Calculated properties

With DFT-PBE, we obtain for Cd4SbB3O10 (Cm) (-3% biaxial strain in the (010) plane) a cell volume per atom of 12.3 Å³/atom. Measurements on N4Si3 (amorphous) find an electron mass of 0.5 m_e (film, approximate value). With GFN1-xTB (tight binding), we obtain for α-N4Si3 (+3% isotropic strain within the (11-20) plane) an electron band mass of 0.99 m_0. Calculations on AlGaN2 (P3m1) (-1% isotropic strain within the (0001) plane) with HSE06@PBE yield a calculated band-gap energy of 3.60 eV. With DFT (r2SCAN), we obtain for a two-dimensional (2D) nanosheet of S4SbSnY (remark: doubtful: differences from other cells or methods may come from unequal k-meshes, smearings or other settings) an electron band mass of 0.72 m_0. With PBE+D3(BJ), we obtain for Sb4S3Te3 (C2/m) (-2% biaxial strain in the (001) plane) a cell volume per atom of 27.6 Å³/atom. With DFT-PBEsol, we obtain for Al2SSe (P-6m2) (-1.6% isotropic strain within the (0001) plane) a calculated smallest valence-to-conduction band gap at the same k-point of 2.270 eV. Calculations on KLaRu2O6 (P4/mmm) (+1.2% uniaxial strain along [001]) with DFT-PBE yield a density of electronic states g(E) within roughly 0.2 eV on either side of the Fermi level of 0.665 states/eV per atom, a ΔE vs. the undeformed cell of 0.841 meV atom⁻¹ and a uniaxial stress (tension positive) of 0.892 GPa. Calculations on PdPtSi2 (Pmn2_1) (-1.6% isotropic strain within the (001) plane) with DFT-PBEsol yield a density of electronic states g(E) within roughly 0.2 eV on either side of the Fermi level of 0.237 states/eV per atom. With PET-OMAD-S (machine-learned potential), we obtain for NbSi3V4 (I4/mcm) (+3.6% isotropic strain within the (001) plane) a ΔE vs. the undeformed cell of 41.46 meV atom⁻¹ and a mean biaxial stress (tension positive) of 12.98 GPa. With PBE+D3(BJ), we obtain for Mo2S3Se5W2 (P3m1) (at a pressure of 8 GPa) an ε(0) of 15.4. With DFT-PBEsol, we obtain for BiSb (Fm-3m) an E − E(P4/mmm) of -19.87 meV atom⁻¹. Measurements on GeTe (Fm-3m) find a = 6.012 Å (diffraction) and a density of 6.14 g/cm³ (halite). Calculations on cubic GeTe (Fm-3m) with DFT-PBEsol yield an a-axis lattice constant of 5.893 Å, a crystallographic density D_x of 6.500 g/cm3 and a mean nearest-neighbour distance of 2.946 Å. Calculations on N3Ti2Zr (I4/mmm) (-3% [100] uniaxial strain) with DFT-PBEsol yield a density of electronic states g(E) within roughly 0.2 eV on either side of the Fermi level of 0.369 states/eV per atom, a ΔE vs. the undeformed cell of 12.97 meV atom⁻¹ and a uniaxial stress (tension positive) of -13.53 GPa. With DFT-PBEsol, we obtain for Bi2CoLi6 (P-62m) a formation energy per atom of -0.08 eV atom⁻¹. In the lab, unstrained CsAgF3 (I4/mcm) shows a volume of 17.94 Å³/atom (diffraction). Calculations on CsAgF3 (I4/mcm) (+2.4% biaxial strain in the (001) plane) with DFT (r2SCAN) yield a cell volume per atom of 18.0 Å³/atom. Experimentally, F2Mg (P42/mnm) has a volume of 10.87 Å³/atom (diffraction). Calculations on fluorite-type F2Mg with DFT-PBE yield a cell volume per atom of 10.5 Å³/atom. With MACE-MPA-0 (machine-learned potential), we obtain for Fe2Ni3Pt2 (I4/mmm) a bulk modulus of 195 GPa. Calculations on Cu3Ni3Sn2 (R-3m) with PET-OMat-S (machine-learned potential) yield an elastic constant C11 of 218.6 GPa, an elastic constant C12 of 116.8 GPa, an elastic constant C13 of 79.41 GPa, an elastic constant C33 of 245.8 GPa and an elastic constant C44 of 22.95 GPa. When unstrained MoSi2 (I4/mmm) is measured, the highest zone-centre phonon is 440 cm⁻¹ (Raman scattering). With PET-MAD-S 1.6 (machine-learned potential), we obtain for alpha-MoSi2 (I4/mmm) (+2.4% uniaxial strain along [001], other dimensions held) (remark: without LO-TO splitting) a highest-frequency Γ mode without LO–TO splitting of 385 cm⁻¹. Calculations on C6HfTa4W (P3m1) with r2SCAN+rVV10 (remark: doubtful: it includes the strain energy of another functional's geometry) yield a formation energy per atom of -0.66 eV atom⁻¹. Calculations on Sn2OH2 (C2/m) (-1.5% biaxial strain in the (010) plane) with HSE06@PBE yield a calculated band-gap energy of 0.66 eV. With PBE+U, we obtain for FeO18P6Ru (P-1) a largest local spin magnetic moment μ_spin of 4.390 μ_B. Calculations on La2VAlO6 (P4/mmm) with RPBE yield a net magnetic moment μ of 0.19 μB/atom. With DFT-PBE, we obtain for a two-dimensional (2D) nanosheet of GeRhSnTe6V (biaxial in-plane strain ε = +1.2%) a net magnetic moment μ of 0.20 μB/atom. With MS2, we obtain for a two-dimensional (2D) nanosheet of Bi2SeTe2 (biaxial in-plane strain ε = +3%) a calculated smallest valence-to-conduction band gap at the same k-point of 1.250 eV. Calculations on MoSSe3W (P3m1) with r2SCAN+rVV10 yield a calculated smallest valence-to-conduction band gap at the same k-point of 1.124 eV. As measured, GaN (P63mc) has a band gap of 3.4 eV (2H). Calculations on GaN with hybrid DFT (HSE06) yield a calculated band-gap energy of 2.98 eV. With AM05, we obtain for B2 AlRh (Pm-3m) a cell volume per atom of 13.2 Å³/atom. Calculations on MoNi (P4/mmm) (-0.8% biaxial strain in the (001) plane) with DFT (LDA) yield a density of electronic states g(E) within roughly 0.2 eV on either side of the Fermi level of 1.066 states/eV per atom, a mean Fermi speed of 3.974 10⁵ m/s, a ΔE vs. the undeformed cell of 1.833 meV atom⁻¹ and a mean biaxial stress (tension positive) of -2.435 GPa. Calculations on Cr3InN4 (Pm-3m) with DFT (LDA) (remark: not the ground state; doubtful) yield a density of electronic states g(E) within roughly 0.2 eV on either side of the Fermi level of 0.905 states/eV per atom and a spin polarisation near the Fermi level of 75.59 %. With DFT (LDA), we obtain for CoFe2Ni (Pmmm) (remark: doubtful) a cell volume per atom of 10.0 Å³/atom. With PBE+D3(BJ), we obtain for Li2MgSb (P4/mmm) a lowest zone-center optical phonon frequency (negative if imaginary) of 140.6 cm⁻¹.